DFT results

crystal, symmetry, case, theory, remark, result, observed
ZnAs2, P-3m1, -, LDA, -, calculated band gap Eg 0.00 eV, "ZnAs2 (P21/c): band gap 0.98 eV (300 K, exciton line in transmission plus binding energy)"
Sc3Pd2Zn, P4/mmm, -, r2SCAN, -, phonon contribution to the basal-plane electrical resistivity at 300 K 15.08 μΩ cm; phonon resistivity ρph parallel to c at T = 300 K 32.35 μΩ cm; electron-phonon coupling strength λ 0.350; electron mean free path λ (300 K) 6.235 nm, -
Zn2HgPI3, Pm, -, r2SCAN, -, electron effective mass m* 0.21 m₀, -
α′-Ag3In, Pm-3m, uniaxial strain ∥ [111]: -1%, HSE06, "doubtful: the k-mesh, or the interpolation on it, may be too coarse", volume per atom 18.6 Å3/atom, unstrained Ag3In (Pm-3m): volume 17.79 Å³/atom (diffraction)
Cd4MgZnSe5Te, Cm, -, HSE06, -, calculated min. direct gap 1.655 eV, -
Ir4Ni, R-3m, "biaxial ε∥ = -3%, (0001) plane", PBEsol, without LO-TO splitting, ω_max(Γ) 265 1/cm, -
HgZn2SeTe2, P2, -, Stillinger-Weber (force field), doubtful: it relaxed to a cell whose proportions differ from the given one's by over 8%, maximum phonon frequency at Γ (simulation cell) 270.8 1/cm, -
SrCaIn2Sn8, C2/m, -, HISS, -, density of electronic states g(E) within roughly 0.4 eV on either side of the Fermi level 0.339 states/eV per atom; excess enthalpy over a mechanical mixture of Immm SrInSn4 and Immm CaInSn4 2.280 meV per atom, -
Sn2GeSiO8, Imm2, -, r2SCAN, without LO-TO splitting, ω_max(Γ) 858 1/cm, -
Cu2MnSiSe2Te2, Fmm2, -, r2SCAN, -, wavenumber of the lowest-lying optical phonon at the Brillouin zone centre (negative if imaginary) 48.54 1/cm, -
SrTiF5, C2/c, -, r2SCAN, -, volume per atom 16.5 Å3/atom, -
BeZnTe2, P3m1, -, optPBE-vdW, -, wavenumber of the lowest-lying optical phonon at the Brillouin zone centre (negative if imaginary) 50.75 1/cm, -
In7P5As2, R3m, -, PET-OMat-S (machine-learned potential), -, C44 25.66 GPa; VRH Poisson's ratio 0.273; Vickers hardness HV from an empirical formula 4.430 GPa; isotropic aggregate VP 4.419 km/s; S-wave velocity of the polycrystalline material 2.470 km/s; Debye temperature derived from elastic moduli 271.7 K, -
MgAl2Se4, P-42m, -, PET-OMAD-S (machine-learned potential), -, volume per atom 24.8 Å3/atom, -
InGa5TlSb7, R3m, -, LDA (VWN), -, calculated band gap Eg 0.00 eV, -
PtAl, P4/nmm, -, OFR2, -, density of electronic states g(E) within roughly 0.4 eV on either side of the Fermi level 0.276 states/eV per atom, -
In2Al2PAs3, R3m, "[1-100], [11-20] shear strain component = +2.25%", HSE06, -, wavenumber of the lowest-lying optical phonon at the Brillouin zone centre (negative if imaginary) 46.01 1/cm, -
Sr3V2O8, R-3m, -2.4% biaxial strain in the (0001) plane, r2SCAN, -, wavenumber of the lowest-lying optical phonon at the Brillouin zone centre (negative if imaginary) -40.03 1/cm; average high-frequency dielectric constant 3.663; mean long-wavelength refractive index 1.914; double refraction (ne − no) 0.010, -
In2TeS4, C2/m, -, RS-DDH, -, calculated min. direct gap 2.071 eV, -
TiPt2S2Se4, P3m1, -, vdW-DF2, doubtful: the gap is so narrow that the bands may be crossed or inverted, calculated band gap Eg 0.06 eV, -
Nb3Ni2, I4/mmm, -, r2SCAN, -, heat of formation -0.10 eV per atom, -
pyrite-type GeN2, -, under 10 GPa, PBEsol, -, volume per atom 8.3 Å3/atom, -
In2AlPSb2, Imm2, -, WC, -, volume per atom 29.8 Å3/atom, -
Ag3IrAu2, P4/mmm, -, HSE06, -, density of electronic states g(E) within roughly 0.2 eV on either side of the Fermi level 0.534 states/eV per atom, -